Calculated properties

When La2SO6 (C2/c) is calculated with DFT-PBE, the unit-cell parameter a is 14.47 Å, the b is 4.316 Å, the unit-cell edge length c is 8.447 Å, the density is 5.349 g/cm³, the nearest-neighbor distance averaged over all atoms is 1.891 Å and the conventional unit-cell parameter β is 107.1 degrees. In experiments on it, a = 14.349, b = 4.285, c = 8.386 Å (powder, neutron and X-ray diffraction, on the paper's own axes) and the density is 5.58 g/cm³ (X-ray density).
We ran DFT-PBE on RhCoAl2 (P4/mmm) and found that its unit-cell parameter a is 2.940 Å, its unit-cell edge length c is 5.829 Å, its density is 7.114 g/cm³, its nearest-neighbor distance averaged over all atoms is 2.517 Å and its shortest interatomic distance d_min is 2.495 Å.
When Si2CGe (Pmn21, orthorhombic) is calculated with DFT-PBEsol, the unit-cell parameter a is 3.379 Å, the b is 7.147 Å, the unit-cell edge length c is 4.864 Å, the density is 3.981 g/cm³, the nearest-neighbor distance averaged over all atoms is 2.015 Å and the shortest interatomic distance d_min is 1.907 Å.
When TiNbGe2Si2 (C2, monoclinic) is calculated with DFT-PBE, the unit-cell parameter a is 4.934 Å, the b is 8.524 Å, the unit-cell edge length c is 5.021 Å, the density is 6.168 g/cm³, the nearest-neighbor distance averaged over all atoms is 2.598 Å and the conventional unit-cell parameter β is 119.2 degrees.
We ran DFT-PBEsol on zinc-blende CdTe (F-43m) and found that its unit-cell parameter a is 6.497 Å. In the lab, it shows a = 6.48 Å (β, cubic).
We ran PBE+D3(BJ) on ordered In0.5Al0.25Ga0.25Se0.5Te0.5 (Pm, monoclinic) and found that its unit-cell parameter a is 6.998 Å, its b is 4.030 Å, its unit-cell edge length c is 8.680 Å, its density is 5.206 g/cm³, its nearest-neighbor distance averaged over all atoms is 2.584 Å and its conventional unit-cell parameter β is 105.5 degrees.
We ran DFT-PBEsol on LaMnSi2 (Cmcm, orthorhombic) (-1% biaxial strain in the (010) plane) and found that its unit-cell parameter a is 4.066 Å, its b is 17.67 Å and its unit-cell edge length c is 3.952 Å. When LaMnSi2 (Cmcm) is measured, a = 4.191, b = 17.68, c = 4.073 Å (powder X-ray diffraction, on the paper's own axes).
When SiSn (P3m1) is calculated with DFT-PBEsol, the unit-cell parameter a is 4.193 Å and the unit-cell edge length c is 14.02 Å.
We ran rev-vdW-DF2 on Cr_W in ordered W0.5Mo0.5Se2 (P-6m2, hexagonal) (1-in-4 replacement) (remark: doubtful) and found that its unit-cell parameter a is 3.293 Å, its unit-cell edge length c is 13.02 Å, its mean distance between the dopant and its 6 nearest neighbours is 2.469 Å and its change in cell volume per atom is -0.929 %.
When Se_N (site 2 of 4) in ordered Ga2.5Al0.5N2As (P3m1, trigonal) (1-in-12 replacement) is calculated with DFT-r2SCAN, the unit-cell parameter a is 3.508 Å, the unit-cell edge length c is 17.30 Å, the mean distance between the dopant and its 4 nearest neighbours is 2.502 Å and the change in cell volume per atom is 4.742 %.
We ran PBE+D3(BJ) on ordered GaTeCl0.5I0.5 (P2/m, monoclinic) and found that its unit-cell parameter a is 5.969 Å, its b is 4.118 Å, its unit-cell edge length c is 15.23 Å, its density is 4.943 g/cm³, its nearest-neighbor distance averaged over all atoms is 2.487 Å and its conventional unit-cell parameter β is 90.17 degrees.
When Ge_Sn in Ti2CSn MAX phase (P63/mmc, hexagonal) ((0001) biaxial strain ε_∥ = +1.6% (ordered-cell indexing), 1 of 8 sublattice sites) is calculated with DFT-PBEsol, the unit-cell parameter a is 3.190 Å, the unit-cell edge length c is 13.40 Å, the mean distance between the dopant and its 12 nearest neighbours is 3.031 Å and the change in cell volume per atom is -0.820 %.